First-principles data

Within r²SCAN, ScRh2CuB (No. 123) is found to have a mean atomic volume of 13.5 Å3/atom.
AgCd2AlSe4 (Cm) (-1.5% uniaxial strain along [100]) was studied in PET-OMat-S (machine-learned potential), where its mean atomic volume equals 27.5 Å3/atom.
Within MACE-MPA-0 (machine-learned potential), Ta2NiAs (No. 11) is found to have a mean atomic volume of 15.2 Å3/atom.
Within PET-MAD-S 1.6 (machine-learned potential), ordered AlAs0.8Sb0.2 (No. 44) (+1.2% biaxial strain parallel to (001)) is found to have a mean atomic volume of 24.4 Å3/atom.
silver selenide (No. 63) was studied in B1WC, where its mean atomic volume equals 21.5 Å3/atom. In the lab, Ag2Se (P212121) shows a volume of 19.86 Å³/atom (290 K, diffraction).
Mg2Zn2CdSe4Te (Cm) (Cm order with 50% unlike pairs) was studied in PET-OMAD-S (machine-learned potential), where its mean atomic volume equals 26.2 Å3/atom.
Within PBEsol+D3, tellurium (No. 152) (remark: doubtful: it relaxed to a cell whose proportions differ from the given one's by over 8%) is found to have a mean atomic volume of 31.2 Å3/atom. In experiments on Te (P3121), the volume is 33.99 Å³/atom (diffraction).
Sc4GaC2Sb (No. 187) was studied in PBEsol, where its mean atomic volume equals 17.1 Å3/atom.